Computed values

* GeHf2O8Zr (space group #121): DFT (r2SCAN) largest Pockels coefficient 1.74 pm/V, largest n3r 17.0 pm/V, largest n3r over the permittivity along the field 0.72 pm/V
* sulvanite-type Cu3TaS4 (space group P-43m): DFT (r2SCAN) largest Pockels coefficient 0.77 pm/V, largest n3r 10.8 pm/V, largest n3r over the permittivity along the field 1.78 pm/V, refractive index 2.411; vs expt.: Cu3TaS4 (P-43m): refractive index = 2.19 (film, at 852 nm, optical interference fringes)
* Mg2P2Zn (space group #156): DFT (r2SCAN) largest Pockels coefficient 1.19 pm/V, largest n3r 33.3 pm/V, largest n3r over the permittivity along the field 1.48 pm/V
* MgZnS2 (space group P3m1): DFT (r2SCAN) largest Pockels coefficient 1.51 pm/V, largest n3r 14.7 pm/V, largest n3r over the permittivity along the field 1.94 pm/V
* AgGaMg2S4 (space group #121): DFT (r2SCAN) largest Pockels coefficient 1.28 pm/V, largest n3r 13.6 pm/V, largest n3r over the permittivity along the field 1.87 pm/V
* AlInMgS4 (space group #82): DFT (r2SCAN) largest Pockels coefficient 2.77 pm/V, largest n3r 26.3 pm/V, largest n3r over the permittivity along the field 3.54 pm/V
* defect chalcopyrite Ga2HgS4: DFT (r2SCAN) largest Pockels coefficient 5.87 pm/V, largest n3r 87.5 pm/V, largest n3r over the permittivity along the field 7.80 pm/V
* CdGaPS (space group #160): DFT (r2SCAN) largest Pockels coefficient 2.93 pm/V, largest n3r 58.9 pm/V, largest n3r over the permittivity along the field 5.57 pm/V
* HfTi2Ni4Sb4 (space group I-42m): DFT (r2SCAN) largest Pockels coefficient 0.23 pm/V, largest n3r 19.1 pm/V, largest n3r over the permittivity along the field 0.78 pm/V
* ordered Mg0.25Hg0.75S (space group #215): r2SCAN and r2SCAN+rVV10 largest Pockels coefficient 12.7 pm/V, largest n3r 245 pm/V, largest n3r over the permittivity along the field 14.7 pm/V, refractive index 2.679
* BiGaPt2Zr2 (space group #122): DFT (r2SCAN) largest Pockels coefficient 1.80 pm/V, largest n3r 134 pm/V, largest n3r over the permittivity along the field 6.13 pm/V
* Ba3O12SrW2Zn2 (space group #160): DFT (r2SCAN) largest Pockels coefficient 0.92 pm/V, largest n3r 8.88 pm/V, largest n3r over the permittivity along the field 0.25 pm/V